Calculations on CuAlSeTe (space group Cc) with MACE-MPA-0+D3(BJ) (machine-learned potential) yield an arithmetic mean of the Voigt and Reuss shear moduli of 24.21 GPa, a Hill-averaged Young's modulus of 64.40 GPa, an isotropic Poisson ratio (VRH) of 0.330, a polycrystalline longitudinal sound velocity of 4.316 km/s, a polycrystalline transverse sound velocity of 2.175 km/s and an elastic-constant Debye temperature TD of 251.4 K.

With BEEF-vdW, we obtain for Y4Zr3O12 (space group P-1) a computed widest DOS gap near the Fermi level EF of 4.298 eV and a computed E_LUMO − E_HOMO of 4.298 eV.

Calculations on the (110) surface of Co4CuGa5 (space group P4/mmm) (8.0 Å film) with DFT (PBEsol) yield a work function of 4.90 eV.

Calculations on the neutral N interstitial (N_i) in NbRu5NiAl5 (space group I-4m2) (24-atom cell, from the pure elements) with r2SCAN meta-GGA yield an E_f of 1.34 eV.

Calculations on an Ag atom occupying a Ti lattice site (AgTi) in Ti2In5 (space group P4/mbm) (1 in 8) with GAM yield a density of electronic states g(E) within roughly 0.4 eV on either side of the Fermi level of 0.684 states/eV per atom.

With HSE06 hybrid DFT, we obtain for the RuIr3 (111) surface (space group Pm-3m) (4.4 Å film) (remark: doubtful) a density of electronic states g(E) within roughly 0.2 eV on either side of the Fermi level of 1.142 states/eV per atom.

Measurements on GdH2O2Cl (P21/m) find a = 6.18, b = 3.757, c = 6.734 Å (293 K, X-ray diffraction, on the paper's own axes). Calculations on GdH2O2Cl (space group P21/m) with DFT (PBEsol) yield an a of 6.154 Å, a b of 3.689 Å and a c lattice constant of 6.579 Å.

Calculations on Sc5Ru4Rh (space group P4/mmm) with r2SCAN-L (remark: doubtful: it includes the strain energy of another functional's geometry) yield a formation energy of -0.66 eV per atom.

With r2SCAN meta-GGA, we obtain for a K atom occupying a La lattice site (KLa) (15-fold site) in LaPtSn2 (space group P21/m) (1 in 8) (remark: doubtful) a substitutional energy of 2.19 eV.

Calculations on the AuCu2 (001) surface (space group I41/amd) (11.5 Å film) with HISS yield a density of electronic states g(E) within roughly 0.2 eV on either side of the Fermi level of 0.203 states/eV per atom.

With rVV10+SOC, we obtain for the BaSr2RhO5 (010) surface (space group Immm) (5.9 Å film) a computed energy gap of 0.00 eV.

Calculations on the (10-10) surface of FeB4 (space group P63/mmc) (9.9 Å film) with HSE06 hybrid DFT yield a density of electronic states g(E) within roughly 0.2 eV on either side of the Fermi level of 0.140 states/eV per atom, a spin polarization ratio near the Fermi energy of -20.39 % and a largest local magnetic moment (spin contribution) of 2.660 μ_B.

With DFT (PBEsol), we obtain for Ge substituting for B in AlBN2 (space group P3m1) (1 in 9) a substitutional energy of 2.53 eV.

Calculations on Sc2Ni2Si (space group C2/c) with DFT (PBEsol) yield an elastic-constant Debye temperature TD of 404.2 K.

Measurements on Rb2LiVO4 (Cmc21) find a band gap of 3.8 eV (orthorhombic Cmc21, powder, UV-vis-NIR diffuse reflectance). Calculations on Rb2LiVO4 (space group Cmc21) with HSE06 hybrid DFT yield a computed widest DOS gap near the Fermi level EF of 5.630 eV and a computed E_LUMO − E_HOMO of 5.630 eV.

With HSE06 hybrid DFT, we obtain for double perovskite Ba2ScTaO6 (space group Fm-3m) a formation energy of -3.36 eV per atom.

With HSE06 hybrid DFT, we obtain for a neutral Ag vacancy defect (VAg) in BaMgAg (space group P4/nmm) (24-atom cell, from the pure elements) (remark: doubtful: it includes the strain energy of another functional's geometry) an E_f of 0.87 eV.

With r2SCAN meta-GGA, we obtain for Sc4C2Bi (space group R-3m) a density of electronic states g(E) within roughly 0.4 eV on either side of the Fermi level of 0.549 states/eV per atom.

Calculations on the (11-20) surface of W2MoN3 (space group P-6m2) (8.5 Å film) with DFT (PBEsol) yield a work function of 4.51 eV.

With r2SCAN+D3(BJ), we obtain for ZrTi2N4 (space group Cmcm) a formation energy of -1.80 eV per atom.

Calculations on a neutral Y vacancy defect (VY) (next to 3 Ge) in Y8AuGe5 (space group I-4) (28-atom cell) with r2SCAN meta-GGA yield a density of electronic states g(E) within roughly 0.4 eV on either side of the Fermi level of 0.486 states/eV per atom.

Calculations on a Ru atom occupying an In lattice site (RuIn) in thortveitite-type indium disilicate (1 in 6) with AM05 (remark: doubtful) yield a computed widest DOS gap near the Fermi level EF of 1.643 eV.

With r2SCAN meta-GGA, we obtain for the Hf3NbCN2 (010) surface (space group Imm2) (11.3 Å film) a specific surface energy of 1.59 J/m².

Calculations on In2Al3As5 (space group Cm) with HSE06 hybrid DFT yield a minimum atomic pair distance r_min of 2.449 Å.

With rev-vdW-DF2, we obtain for WMoSTe3 (space group P21/m) an onset energy of strong light absorption (abs. coeff. 10/μm) of 1.367 eV, an optical reflectivity at a wavelength of 589 nm of 47.46 %, a real refractive index (589 nm) of 4.647, an Im(ñ) at 589 nm of 1.868, a real refractive index (193 nm) of 1.565 and an Im(ñ) at 193 nm of 1.909.

With MACE-MPA-0 (machine-learned potential), we obtain for the (10-10) surface of Mg2Ge (space group P-62m) (12.3 Å film) a specific surface energy of 0.71 J/m².

Calculations on Ta4Ru3Al (space group P4/mmm) with DFT (PBEsol) yield a bulk modulus K of 214 GPa.

With r2SCAN meta-GGA, we obtain for a Cl atom occupying a F lattice site (ClF) in SrCuF4 (space group I4/mcm) (1 in 16) an a of 5.741 Å, a c lattice constant of 10.68 Å, an average distance from the dopant atom to the nearest neighboring atom of 2.191 Å and a change in average atomic volume of 3.582 %.

With PBEsol+D3(BJ), we obtain for Be4SbAsN6 (space group Cm) an atomic volume of 9.0 Å3/atom.

Calculations on Ca4Bi2AsPO12 (space group Cm) with r2SCAN meta-GGA (remark: doubtful: two programs disagree under PBEsol) yield a mean nearest-neighbour (NN) distance of arsenic for a coordination number of 4 of 1.703 Å.

Calculations on the TiV2Cr (110) surface (space group P4/mmm) (4.1 Å film) with DFT-LDA yield a density of electronic states g(E) within roughly 0.2 eV on either side of the Fermi level of 1.559 states/eV per atom.

With SOGGA, we obtain for Ti substituting for V (site 4 of 4) in V15Rh (space group Pm-3m) (1 in 30) (remark: doubtful: it includes the strain energy of another functional's geometry) a substitutional energy of 0.26 eV.